Relaxed structures from a DFT study of GaAs (F-43m) with Sn on 1.56% of the As sites (3.4×10²⁰ cm⁻³); periodic array of neutral dopants, at the undoped r2SCAN lattice

They can include metastable forms, forms that only their symmetry keeps from distorting, and reference structures, such as a clean host or a free molecule. Many lattices were held, and may come from another functional.

A doped cell (63 As, 64 Ga and 1 Sn atoms), relaxed in r2SCAN on the undoped crystal's lattice:
128
Lattice="0 11.336 11.336 11.336 0 11.336 11.336 11.336 0" pbc="T T T"
Ga 5.669 5.667 0.001
Ga 11.334 11.337 0.004
As 1.442 1.424 1.392
As 4.249 4.252 1.416
As 7.084 7.086 1.416
As 9.912 9.894 1.392
Ga 5.667 2.835 2.833
Ga 2.848 5.682 2.837
Ga 8.501 5.669 2.833
Ga 5.654 8.488 2.837
Ga 11.334 8.506 2.835
Ga 14.166 11.337 2.835
As 1.442 4.276 4.244
As 7.06 9.894 4.244
As 4.251 1.417 4.251
As 7.085 4.251 4.25
As 4.251 7.085 4.259
As 9.919 7.085 4.251
As 12.778 9.894 4.258
Sn 9.919 12.753 4.251
Ga 8.502 2.834 5.668
Ga 5.669 5.667 5.671
Ga 11.337 5.669 5.669
Ga 2.833 8.503 5.671
Ga 8.503 8.506 5.666
Ga 5.672 11.337 5.666
Ga 11.392 11.28 5.724
Ga 17.003 11.335 5.669
Ga 14.166 14.168 5.666
Ga 11.334 17 5.666
As 7.085 1.416 7.085
As 4.25 4.251 7.085
As 9.919 4.251 7.085
As 1.417 7.084 7.085
As 7.085 7.086 7.085
As 12.754 7.086 7.086
As 4.252 9.919 7.085
As 9.926 9.894 7.11
As 15.585 9.918 7.086
As 12.778 12.746 7.11
As 7.06 12.76 7.11
As 9.912 15.612 7.11
Ga 5.669 2.837 8.501
Ga 11.337 2.835 8.503
Ga 2.834 5.668 8.502
Ga 8.499 5.667 8.501
Ga 14.169 5.667 8.501
Ga 0.003 8.503 8.501
Ga 5.668 8.502 8.502
Ga 11.333 8.488 8.516
Ga 17.005 8.503 8.501
Ga 2.833 11.333 8.501
Ga 8.503 11.337 8.498
Ga 14.184 11.339 8.516
Ga 19.837 11.335 8.503
Ga 5.654 14.167 8.516
Ga 11.334 14.168 8.498
Ga 8.505 17.018 8.516
As 9.919 1.417 9.919
As 7.085 4.251 9.92
As 12.754 4.252 9.92
As 4.251 7.085 9.919
As 9.911 7.085 9.919
As 15.587 7.085 9.919
As 1.417 9.919 9.92
As 7.085 9.919 9.918
As 12.754 9.918 9.917
As 18.42 9.918 9.92
As 4.251 12.745 9.919
As 9.919 12.753 9.919
As 15.587 12.761 9.919
As 7.084 15.588 9.917
As 12.753 15.587 9.918
As 9.927 18.421 9.919
Ga 5.668 5.668 11.336
Ga 11.333 5.682 11.322
Ga 2.834 8.502 11.336
Ga 8.499 8.503 11.337
Ga 14.169 8.503 11.337
Ga 5.669 11.333 11.337
Ga 11.337 11.335 11.335
Ga 16.99 11.339 11.322
Ga 2.848 14.167 11.322
Ga 8.501 14.171 11.335
Ga 14.169 14.173 11.337
Ga 19.839 14.168 11.34
Ga 11.339 17.003 11.337
Ga 8.505 19.824 11.322
As 9.926 4.276 12.728
As 18.396 12.746 12.728
As 7.085 7.084 12.753
As 12.754 7.083 12.752
As 4.25 9.919 12.753
As 9.919 9.919 12.753
As 15.588 9.918 12.752
As 7.085 12.753 12.753
As 12.753 12.752 12.753
As 9.918 15.587 12.753
As 15.588 15.587 12.753
As 12.753 18.422 12.753
Ga 11.392 2.89 14.114
Ga 19.782 11.28 14.114
Ga 5.669 8.503 14.167
Ga 11.337 8.501 14.169
Ga 8.502 11.336 14.17
Ga 14.171 11.335 14.169
Ga 11.336 14.17 14.17
Ga 17.008 14.168 14.171
Ga 14.169 17.003 14.167
Ga 19.839 17 14.171
As 9.919 7.085 15.587
As 7.085 9.919 15.587
As 12.753 9.919 15.586
As 9.919 12.753 15.587
As 15.587 12.753 15.587
As 12.753 15.587 15.587
As 18.396 15.612 15.594
As 15.587 18.421 15.579
Ga 11.336 11.336 17.004
Ga 14.171 14.171 17.005
Ga 16.99 17.018 17.001
Ga 14.184 19.824 17.001
Ga 19.837 19.837 17.005
Ga 19.782 14.226 17.06
As 9.918 9.919 18.421
As 12.753 12.753 18.421
As 15.588 15.588 18.422
As 18.42 18.419 18.422
